IrP<sub>2</sub>O<sub>5</sub> (space group #12) | r2SCAN+rVV10 | V/N: 13.1 Å^3/atom
La<sub>3</sub>Th<sub>4</sub>Ga<sub>3</sub> (space group #100) | r2SCAN | V/N: 29.4 Å^3/atom
BiGaTiS5 (space group P4mm) | r2SCAN+rVV10 | V/N: 25.1 Å^3/atom
Nb<sub>2</sub>Rh<sub>2</sub>B<sub>3</sub> (space group #12) | r2SCAN | V/N: 11.4 Å^3/atom
Th4AuAs3 (space group Cmcm) | r2SCAN+rVV10 | V/N: 26.8 Å^3/atom
LiInSi<sub>2</sub>N<sub>4</sub> (space group #7) | HSE06 | V/N: 10.8 Å^3/atom
LaAuSn (space group #186) | r2SCAN | V/N: 26.4 Å^3/atom
W3OsC2 (space group P-6m2) | r2SCAN | V/N: 12.0 Å^3/atom
FePO4 (space group C2) | r2SCAN+U | V/N: 12.2 Å^3/atom; vs measured: FePO4 (P3121): volume = 13.62 Å³/atom (173 K, diffraction)
TaB6 (space group P63/mmc) | r2SCAN | V/N: 7.9 Å^3/atom
YMg<sub>3</sub>AsP<sub>2</sub> (space group #12) | r2SCAN+rVV10 | V/N: 22.5 Å^3/atom
Sr<sub>2</sub>Y<sub>2</sub>S<sub>5</sub> (space group #11) | r2SCAN | V/N: 25.6 Å^3/atom
ordered Cd<sub>0.2</sub>Zn<sub>0.8</sub>O (space group #139) | r2SCAN | V/N: 12.4 Å^3/atom
LaAu<sub>2</sub>InO<sub>4</sub> (space group #2) | r2SCAN | V/N: 15.6 Å^3/atom
PtGaAlO<sub>5</sub> (space group #9) | r2SCAN | V/N: 10.0 Å^3/atom
SnNbO<sub>3</sub>F (space group #33) | HSE06 | V/N: 14.9 Å^3/atom
Ta<sub>3</sub>Te (space group #11) | r2SCAN | V/N: 22.8 Å^3/atom
La<sub>4</sub>Y<sub>4</sub>Sc<sub>7</sub>AlO<sub>24</sub> (space group #1) | r2SCAN | V/N: 12.5 Å^3/atom
RbTlFeCrVO<sub>5</sub>(PO<sub>4</sub>) (space group #12) | r2SCAN+U | V/N: 14.5 Å^3/atom
Fe2Rh (space group I4/mmm) | r2SCAN | V/N: 12.8 Å^3/atom
Ta<sub>2</sub>O<sub>3</sub> (space group #148) | r2SCAN+rVV10 | V/N: 13.5 Å^3/atom
ZrSi2 (space group Cmcm) | r2SCAN | V/N: 16.7 Å^3/atom; vs measured: volume = 16.71 Å³/atom (diffraction)
Li<sub>14</sub>Cu<sub>2</sub>Os<sub>7</sub>Ta<sub>9</sub>O<sub>48</sub> (space group #146) | r2SCAN+U | V/N: 10.4 Å^3/atom
TiSnSe<sub>3</sub> (space group #62) | rev-vdW-DF2 | V/N: 24.4 Å^3/atom
Au<sub>5</sub>Ge<sub>2</sub>As<sub>3</sub> (space group #2) | r2SCAN+rVV10 | V/N: 20.5 Å^3/atom
InN (space group #136) | r2SCAN | V/N: 16.3 Å^3/atom; vs measured: InN (P63mc): volume = 15.39 Å³/atom (diffraction)
RaAg<sub>2</sub>Au<sub>4</sub> (space group #15) | r2SCAN | V/N: 22.8 Å^3/atom
SrLa<sub>2</sub>ZnO<sub>5</sub> (space group #12) | r2SCAN | V/N: 15.5 Å^3/atom
CdHf<sub>2</sub>O<sub>5</sub> (space group #63) | r2SCAN | V/N: 14.3 Å^3/atom
Bi2O3 (space group P62) | r2SCAN | V/N: 22.2 Å^3/atom; vs measured: Bi2O3 (P-421c): volume = 16.91 Å³/atom (diffraction)
Os2TiGe (space group Fm-3m) | r2SCAN | V/N: 14.1 Å^3/atom
Mn<sub>8</sub>AsSe<sub>7</sub> (space group #187) | PBEsol | V/N: 16.9 Å^3/atom